First-principles data

Within DFT (PBEsol), Eu2MoO6 in I-42m is found to have an energy to promote an f electron to empty band states (Hubbard-I limit) of 8.1 eV.
Within r2SCAN+U, CuFeF4 in P21/c, #14 is found to have a calculated density of 4.94 g/cm3 and an energy relative to competing phases of 57 meV/atom.
CrVCl4 in C2/c, #15 was studied in r2SCAN+U+rVV10, where its calculated density equals 3.05 g/cm3 and its energy relative to competing phases equals 7 meV/atom.
Ba2RhIrN2 in P-3m1, #164 was studied in r2SCAN+rVV10, where its volume per atom equals 26 Å³ per atom.
YMgCo4 in F-43m, #216 was studied in DFT (r2SCAN), where its calculated density equals 6.70 g/cm3, its cohesive energy equals 4.19 eV/atom and its density of states at the Fermi energy equals 1.08 per eV per atom.
La2TmMg in P4/mmm, #123 was studied in DFT (PBE), where its volume per atom equals 32 Å³ per atom.
Lu5Si3B in P63/mcm was studied in DFT (r2SCAN), where its formation enthalpy equals -0.6 eV/atom.
When LiAsO3 (R-3) is measured, the volume is 9.48 Å³/atom (diffraction). ilmenite-type lithium metaarsenate in R-3, #148 was studied in hybrid DFT (HSE06), where its volume per atom equals 10 Å³ per atom.
Within DFT (PBE), CuHgSeBr in Pmma, #51 is found to have a formation enthalpy of -0.3 eV/atom.
When WO3 (P21/c) is measured, the volume is 13.22 Å³/atom (diffraction). Within r2SCAN+D4, tungsten trioxide in Pna21, #33 is found to have a volume per atom of 13 Å³ per atom.
Gd2BeSi2 in P4/mbm, #127 was studied in DFT (r2SCAN), where its formation enthalpy equals -0.5 eV/atom.
Within r2SCAN+rVV10, Ba5H8Cl2 in R3m is found to have a formation enthalpy of -1.1 eV/atom.
Within DFT (PBEsol), SmPdTl in P-62m (remark: 4f moments left out) is found to have a net magnetization of 0.0 Bohr magnetons per atom.
Measurements on NiO (Fm-3m) find a band gap of 4.0 eV (NaCl type, approximate experimental value). rock-salt nickel oxide was studied in hybrid DFT (HSE06), where its calculated Eg equals 4.5 eV.
KPaCl6 in F-43m was studied in r2SCAN+rVV10, where its formation enthalpy equals -2.2 eV/atom.
Within DFT (r2SCAN), SrHfO3 in Pnma (remark: without LO-TO splitting) is found to have a highest phonon wavenumber at q = 0 (without LO–TO splitting) of 813 cm⁻¹.
GdSc4N5 in C2/m, #12 was studied in DFT (r2SCAN), where its volume per atom equals 12 Å³ per atom.
PO2 in Cm, #8 was studied in r2SCAN+rVV10, where its B0 equals 50 GPa.
Within DFT (PBE), La3Mg4Ag2 in P-6, #174 is found to have a formation enthalpy of -0.2 eV/atom.
Experimentally, MnFeO3 (bixbyite, Ia-3) has a density of 5.032 g/cm³ (X-ray). Within r2SCAN+U, MnFeO3 in R3, #146 is found to have a calculated density of 5.23 g/cm3.
Li2CaGe in P63mc, #186 was studied in hybrid DFT (HSE06), where its calculated Eg equals 0.5 eV.
Within DFT (r2SCAN), Lu2BeC2 in I4/mmm, #139 is found to have a formation enthalpy of -0.5 eV/atom.
VCl2·H2O in Cmcm was studied in r2SCAN+rVV10, where its net magnetization equals 0.0 Bohr magnetons per atom.
Within r2SCAN+rVV10, Fe3PdN in Pm-3m, #221 is found to have a volume per atom of 11 Å³ per atom.